Computed values

- Cd4HgSTe4 (space group R3m): PBEsol+D3 volume 31.8 Å^3/atom
- Mg4ZnSe5 (space group I4/m): WC volume 20.3 Å^3/atom
- KBa2SbO (space group P4/mmm): DFT (LDA) volume 28.6 Å^3/atom
- ZnSiPSb (space group Cc): MACE-MPA-0 (machine-learned potential) volume 23.4 Å^3/atom
- 4H-tin disulfide (space group P6_3mc), (0001) in-plane biaxial strain of +3%: rev-vdW-DF2 volume 23.8 Å^3/atom
- Ta2RhCo (space group P4/mmm): DFT (LDA) volume 14.2 Å^3/atom
- Hf4TiS6Se4 (space group P3m1): BEEF-vdW volume 25.0 Å^3/atom
- LiGaSeS (space group I2_12_12_1), (001) in-plane biaxial strain of +1.5%: optB88-vdW volume 22.3 Å^3/atom
- Li3PSe4 (space group Pmn21), at 6 GPa: DFT-PBEsol (remark: doubtful: two programs disagree under PBEsol) volume 19.0 Å^3/atom
- ZrTi2N (space group Cmmm): r²SCAN+rVV10+SOC volume 15.0 Å^3/atom
- Ba2MnTeO6 (space group Fm-3m): DFT-r2SCAN (remark: not the ground state) volume 13.9 Å^3/atom; vs observed: volume 13.82 Å³/atom (2 K, diffraction)
- MgPt6Al (space group P4/mmm): MS2 volume 14.6 Å^3/atom
- Sc3As2S (space group Immm): MS0 volume 19.8 Å^3/atom
- Si3GeSn2 (space group P3m1): PET-OMat-S (machine-learned potential) volume 25.9 Å^3/atom
- NaCl-type gallium phosphide: GAM volume 17.1 Å^3/atom; vs observed: GaP (F-43m): volume 20.24 Å³/atom (diffraction)
- MgAgScTe3 (space group Cm): PET-OMat-S (machine-learned potential) volume 34.7 Å^3/atom
- CsAcSeTe (space group R3m): r²SCAN+D3(BJ)-ATM volume 42.0 Å^3/atom
- beryllium sulfide (space group P-3m1): SevenNet-0+D3(BJ) (machine-learned potential) volume 16.0 Å^3/atom
- Ir5Ni (space group P4/mmm), (110) in-plane biaxial strain of -2%: SevenNet-0 (machine-learned potential) volume 13.8 Å^3/atom
- HfSiC2 (space group P63mc), at 2.5 GPa: PET-MAD-S 1.6 (machine-learned potential) volume 12.9 Å^3/atom
- InGaTe3 (space group Cmc2_1): r²SCAN+D3(BJ) volume 32.2 Å^3/atom
- ScAgCd2 (space group Fm-3m): DFT-r2SCAN volume 19.7 Å^3/atom
- Cd2MnI5Cl (space group Cm), +3% uniaxial strain along [100]: rVV10 volume 34.5 Å^3/atom
- MgY2Al (space group Immm): HSEsol volume 24.3 Å^3/atom
- BaPbWO6 (space group P312): DFT-HSE06 volume 16.4 Å^3/atom
- YScGa (space group P4/nmm): MACE-MPA-0 (machine-learned potential) volume 24.3 Å^3/atom
- LaInGaSn (space group Pmmm): DFT-r2SCAN volume 25.6 Å^3/atom
- TiS3 (space group Cmcm), +1.5% biaxial strain in the (010) plane: DFT (LDA) volume 17.9 Å^3/atom; vs observed: unstrained TiS3 (P21/m): volume 18.12 Å³/atom (293 K, diffraction)
- ZrRu2In (space group Cmmm): DFT-PBEsol volume 16.5 Å^3/atom
- NaGeSb (space group P63mc), -1% biaxial strain in the (0001) plane: PET-OMat-S (machine-learned potential) volume 28.2 Å^3/atom
- RbAg2H2F (space group I4/mmm): DFT-r2SCAN volume 16.9 Å^3/atom
- MgPtCuGa (space group F-43m): PBEsol+SOC volume 14.3 Å^3/atom